## tetragonal BeO [#136], -1% biaxial strain in the (001) plane
Tersoff (force field) results
volume: 7.8 Å³ per atom
measured: unstrained BeO (P42/mnm): volume = 6.97 Å³/atom (diffraction)

## 6H-SiC [P63mc]
DFT-PBE results
calculated band gap: 2.03 eV
measured: band gap = 3.0 eV (6H, 300 K)